Computed values

| Compound | Space group | Case | Functional | Remark | Result | lab value |
|---|---|---|---|---|---|---|
| Mn2 Ni1 Pt6 | Fmmm | (001) slab, 11.6 Å film | PBEsol | not the ground state | vacuum work function 5.26 eV | - |
| Bi1 O6 Pb2 Ru1 | P2₁/c | (001) slab, 12.5 Å film | r²SCAN+rVV10 | not the ground state | EA 4.21 eV | - |
| Be1 Hg2 Te3 | P1 | point defect Cd(Hg) (site 2 of 4), 1 in 8 | r²SCAN | - | a 4.415 Å; b 7.728 Å; cell length c 11.73 Å; average distance from the dopant site to its 4 nearest neighbors 2.812 Å; lattice volume change on a per-atom basis -0.031 % | - |
| Cl2 Cu2 O5 Te2 | P4̄ | - | HSE06 | not the ground state | calculated gap between the highest occupied and lowest unoccupied levels 3.042 eV; maximum spin magnetic moment on a single atom 0.735 μ_B | ordered moment 0.88 μB (single crystal, for Cu, 2 K, single-crystal neutron diffraction with polarimetry) |
| As2 Ba1 Ni1 Ti1 | - | (100)-oriented slab, about 12 Å thick, with Zr for the outermost Ti | HSE06 | doubtful | calculated energy gap 0.55 eV | - |
| In2 Mg5 Sr1 | Immm | neutral point defect Mg(In), 24-atom cell | r²SCAN+D3(BJ) | - | DOS within ~0.4 eV of EF 0.379 states/eV per atom | - |
| Cu2 Sc2 Sn1 | Cmmm | (110) slab, 11.8 Å film | r²SCAN+SOC | - | vacuum work function 3.37 eV | - |
| In9 Mg1 Y2 | P4/mmm | neutral point defect Y(In) (site 1 of 4), 24-atom cell, from the pure elements | r²SCAN | - | defect formation enthalpy ΔHf -0.88 eV | - |